DFT results

SnCd4SiO8 (P2/m) by DFT-PBE → computed direct gap Eg,dir 0.653 eV
AlBN2 (R3m) by hybrid DFT (HSE06) → computed direct gap Eg,dir 5.296 eV
Ge13Si3 (Cm) by HSE06@PBE → computed direct gap Eg,dir 0.698 eV
In2AgLiSe4 (I-4) by DFT-PBE → computed direct gap Eg,dir 0.860 eV
Al3P2As (P3m1), -2.4% biaxial strain in the (0001) plane, other dimensions held by HSE06@PBE → computed direct gap Eg,dir 3.188 eV
AlN (Fm-3m) by PBE0+D3(BJ) → computed direct gap Eg,dir 7.925 eV; vs observed: AlN (F-43m): smallest direct gap = 5.93 eV (film, spectroscopic ellipsometry)
Sb4SeTe5 (P1), +1% biaxial strain in the (010) plane, other dimensions held by hybrid DFT (HSE06) → computed direct gap Eg,dir 0.428 eV
YNaGe2O6 (P4/mmm), at 16 GPa by HSE06@PBE → computed direct gap Eg,dir 4.640 eV
AlGaAsSb (P3m1), -1% biaxial strain in the (0001) plane by SCAN → computed direct gap Eg,dir 0.767 eV
β-Si3N4 (P63/m), started as P63/m by PBE0 → computed direct gap Eg,dir 6.769 eV; vs observed: Si3N4 (cubic spinel, Fd-3m): band gap = 4.8 eV (powder, soft X-ray absorption and emission spectroscopy)
gray Se by hybrid DFT (HSE06) → computed direct gap Eg,dir 1.918 eV; vs observed: smallest direct gap = 1.95 eV (at an unstated temperature)
W2Mo2Se7Te (Pm), +1% biaxial strain in the (001) plane by PBE0@PBE → computed direct gap Eg,dir 2.199 eV